CuGa3P2Se2 (space group P-4m2, #115) by DFT (PBEsol) => Debye temperature derived from elastic moduli 342.5 K
Ba3CoN2O (space group P4/mmm, #123) by HSE06 hybrid DFT => maximum local spin moment 2.308 Bohr magnetons
Si4GeSn3 (space group Pmm2, #25), at a pressure of 2 GPa by DFT-LDA => V/N 24.3 Å³ per atom
Mo2P3 (space group P-6m2), +2.25% biaxial strain in the (0001) plane by HSE06 hybrid DFT => computed E_gap 0.00 eV
WZ InP, +3% shear, axes [11-20] and [0001] by DFT (PBEsol) (remark: without LO-TO splitting) => highest optical phonon frequency at Γ 329 1/cm; vs measured: unstrained InP (zincblende, F-43m): highest zone-centre phonon = 308.2 cm⁻¹ (4.2 K, quoted from earlier work)
Ga3BN3As (space group P3m1, #156) by HSE06 hybrid DFT => bulk modulus B 175 GPa
ZnAg3 (space group Pm-3m) by rev-vdW-DF2 (remark: without LO-TO splitting) => highest optical phonon frequency at Γ 168 1/cm
LaAu2AgZn2 (space group P-3m1, #164), with the lattice vectors of SrAu2AgZn2 by HSE06 hybrid DFT => computed E_gap 0.00 eV
Cu3Sn (space group P63/mmc, #194), +2% (0001) biaxial strain, out-of-plane dimension fixed by WC => density of states within about 0.2 eV of the Fermi energy 0.294 states/eV per atom
Cu3AsSe3S (space group R3m, #160) by DFT-LDA => heat of formation -0.18 eV/atom
TaMoAs2 (space group Imm2) by r2SCAN meta-GGA => V/N 16.8 Å³ per atom
Ge2Si (space group I-4m2, #119), +4.5% shear, axes [001] and [110] by r2SCAN meta-GGA => computed E_gap 0.40 eV
LiInS2 (space group P3m1, #156) by DFT (PBEsol) => heat of formation -0.91 eV/atom
Hf2NbAu (space group P4/mmm, #123) by r2SCAN meta-GGA => V/N 19.5 Å³ per atom
NaLiSeO4 (space group F-43m) by DFT (PBEsol) => electron band mass 0.63 m_0
CsNaMoCl6 (space group P312, #149) by MACE-MPA-0 (machine-learned potential) => isotropic shear modulus μ (Hill approximation) 3.22 GPa, Hill-averaged Young's modulus 8.76 GPa, C11 15.70 GPa, C12 9.82 GPa, C13 8.18 GPa, C33 12.07 GPa
Ga2Al3As5 (space group I-4m2, #119) by DFT (PBEsol) => V/N 22.8 Å³ per atom
InGa3P3As (space group P3m1) by HISS => computed E_gap 1.83 eV
Y10PN (space group P2/m, #10) by HSE06 hybrid DFT => computed E_gap 0.00 eV
Ti5Mn3Ge4 (space group C2/m, #12) by DFT (PBEsol) => crystallographic density D_x 6.689 g/cc, average nearest-neighbor distance ⟨d_NN⟩ 2.514 Å, cell length a 5.067 Å, lattice constant b 13.48 Å, c-axis lattice parameter 5.066 Å, cell angle beta (conventional cell) 94.71 deg
RbY2TlSe4 (space group P-6m2) by DFT (PBEsol) => minimum optical phonon frequency ω_min at the Γ point (imaginary modes negative) 37.93 1/cm, one-third of the trace of the high-frequency dielectric tensor 6.862, long-wavelength refractive index n_∞ averaged over polarisation directions 2.620, double refraction (n_e − n_o) -0.167
HfGe (space group P63/mmc, #194), wurtzite input cell by MS2 => density of states within about 0.2 eV of the Fermi energy 0.158 states/eV per atom, total energy with respect to the Fm-3m structure 442.2 meV/atom
Cs2Te5 (space group C2/m, #12) by HSE06 hybrid DFT => computed minimum direct band gap 1.313 eV
NiB (space group I41/amd) by PET-OMAD-S (machine-learned potential) => isotropic shear modulus μ (Hill approximation) 109.7 GPa, Hill-averaged Young's modulus 290.0 GPa, total energy with respect to the Cmcm structure 0.76 meV/atom, Poisson's ratio (Voigt–Reuss–Hill average) 0.322, longitudinal sound velocity v_l (polycrystalline) 7.537 km s⁻¹, shear sound speed (polycrystalline) 3.865 km s⁻¹